HgGa₂SnAs₄ (space group I-4) by r²SCAN+rVV10 -> incompressibility 66 GPa
CaAu₃BiF₂ (space group P2₁/c) by DFT (r2SCAN) -> volume 19.0 Å3/atom
Ag3ScZrTe5 (space group C2/m) by r²SCAN+rVV10 -> ρ 6.40 g/cm3, decomposition energy ΔE_d (compound minus competing phases) 97 meV/atom, cohesive energy (E_coh) 3.84 eV atom⁻¹
MnPd₂Al₂ (space group I4mm) by DFT (r2SCAN) -> volume 14.5 Å3/atom
R-manganese dioxide by r²SCAN+U -> maximum magnetic moment on an individual atom 2.59 μ_B, spontaneous magnetization 0.00 T, energy by which FM order is favored over the best competing order -25 meV per magnetic atom [experimental value: MnO2 (P42/mnm): ordered moment 2.34 μB (for Mn)]
LiAlHO (space group Cm) by r²SCAN+rVV10 -> formation enthalpy -1.60 eV atom⁻¹
CdGaTeI₃ (space group Cm) by r²SCAN+rVV10 -> magnetization M 0.00 μB/atom
Mn₂SnGe (space group Pmmn) by DFT (r2SCAN) -> maximum magnetic moment on an individual atom 3.40 μ_B, spontaneous magnetization 1.00 T, absolute spin polarisation at the Fermi level 4 %, energy by which FM order is favored over the best competing order 25 meV per magnetic atom